formula & space group & case & theory & remark & E$_{vac}$ − E$_{CBM}$ [eV] & expt. \\
\hline
cesium potassium iron oxide (Cs$_2$K$_4$Fe$_2$O$_5$) & C2/m & (11-1) slab, terminated by Cs over K, from the bulk band edges & r²SCAN+U & - & -0.5 & - \\
Dy$_2$CuS$_2$O$_{14}$Te$_2$(011) surface & P-1 & terminated by a half layer of O over a half layer of S$_2$O$_2$, O, a half layer of O and Dy, from the bulk band edges & r2SCAN meta-GGA & 4f levels left out & 7.0 & - \\
Mg2CdO3 & P-3m1 & (10-11) surface, ending in half a plane of O over Cd, from the bulk band edges & HSE06 hybrid DFT & - & 2.5 & - \\
CdGeAsP(011) surface & I2$_1$2$_1$2$_1$ & terminated by a half layer of As over Cd, from the bulk band edges & r2SCAN meta-GGA & - & 4.0 & - \\
Al4SiC4 & P63mc & (21-30) surface, ending in Al3C2 over Al2Si2C4, from the bulk band edges & HSE06 hybrid DFT & - & 3.0 & - \\
InCrO4 & Cmcm & (001) surface, ending in half a plane of In over O, from the bulk band edges & r²SCAN+U & - & 5.3 & - \\
barium aluminum sulfide (Ba$_2$Al$_2$S$_5$) & C2/c & (110) slab, terminated by BaAl over 2 S, from the bulk band edges & HSE06 hybrid DFT & - & 0.9 & - \\
rock-salt CaTe(110) surface & Fm-3m & terminated by a half layer of CaTe over CaTe, from the bulk band edges & r²SCAN+rVV10 & - & 2.9 & CaTe (Fm-3m): electron affinity 3.53 eV (temperature dependence of conductivity and thermionic emission) \\
magnesium cadmium zinc selenide (MgCd$_2$ZnSe$_4$) & I-4 & (001) slab, terminated by Cd (out of MgCd) over 2 Se, from the bulk band edges & r²SCAN+rVV10 & - & 4.1 & - \\
Zn$_5$SeS$_4$(001) surface & I-4m2 & terminated by a half layer of Zn over S, Zn, S, Zn and Se, from the bulk band edges & HSE06 hybrid DFT & - & 3.0 & - \\
ZnCu$_2$SiTe$_3$S(11-1) surface & Cm & terminated by a half layer of Zn over Te, from the bulk band edges & r2SCAN meta-GGA & - & 3.8 & - \\
cubic perovskite TiPbO$_3$(310) surface & - & terminated by a half layer of O over PbTiO, from the bulk band edges & r2SCAN meta-GGA & - & 3.5 & - \\
CaK$_3$HP$_2$O$_8$(100) surface & C2/m & terminated by O over K, from the bulk band edges & r2SCAN meta-GGA & - & 1.3 & - \\
potassium chromium vanadium oxide (KCrV$_2$O$_7$) & P2/c & (11-2) slab, terminated by a half layer of O over a half layer of O and O, from the bulk band edges & HSE06 hybrid DFT & - & 4.6 & - \\
Ag$_2$SiTe$_3$(100) surface & P2$_1$/c & terminated by AgTe over Ag, from the bulk band edges & r²SCAN+rVV10 & - & 4.3 & - \\
stannite-type FeCu$_2$GeSe$_4$(101) surface & - & terminated by a half layer of Ge over Se, from the bulk band edges & r2SCAN meta-GGA & - & 4.9 & - \\